Calculated properties

compound, space group, case, theory, volume [Å³/atom], lab value
Ni-Al compound NiAl2, No. 164, -, PBEsol, 13.5, -
strontium mercury oxide SrHgO2, No. 166, biaxially strained by +0.75% in the (0001) plane, MACE-MPA-0 (machine-learned potential), 21.5, unstrained SrHgO2 (P3221): volume 20.14 Å³/atom (diffraction)
tantalum germanide TaGe, No. 194, -, PBEsol, 21.4, -
bcc Au, -, -, PBEsol, 17.0, Au (Fm-3m): volume 16.96 Å³/atom (diffraction)
CuAu-ordered GaAlN2, P-4m2, +1.6% biaxial strain in the (001) plane, PET-OMat-S (machine-learned potential), 11.4, -
Nb-Ru-Al compound NbRu2Al, No. 123, -, PBEsol, 14.4, NbRu2Al (Fm-3m): volume 14.43 Å³/atom (diffraction)
TiTaAl2, P4/mmm, -, PBE, 16.5, -
β-SiC, -, biaxially strained by -2.4% in the (001) plane, revTPSS, 10.0, unstrained SiC (F-43m): volume 10.35 Å³/atom (diffraction)
aluminum nitride AlN, -, biaxially strained by +2% in the (0001) plane, PBEsol, 10.7, unstrained AlN (P63mc): volume 10.43 Å³/atom (diffraction)
L11 PtCu, R-3m, +3% uniaxial strain along [0001], PBE, 14.2, -
wurtzite BP, P63mc, -3.6% biaxial strain in the (11-20) plane, rSCAN, 10.9, unstrained BP (F-43m): volume 11.77 Å³/atom (diffraction)
white tin (Sn), -, biaxially strained by -1% in the (001) plane, PBEsol, 26.5, "unstrained Sn (I41/amd): volume 27.06 Å³/atom (298 K, diffraction)"
NaH, Fm-3m, -, PBE, 14.1, volume 14.53 Å³/atom (diffraction)
CdAs2O6, P-31m, -, PBEsol, 11.2, "volume 10.91 Å³/atom (293 K, diffraction)"
CaSn, Cmcm, -, PET-OMat-S (machine-learned potential), 30.8, -
Ag, Fm-3m, -, BLYP, 19.3, volume 16.87 Å³/atom (diffraction)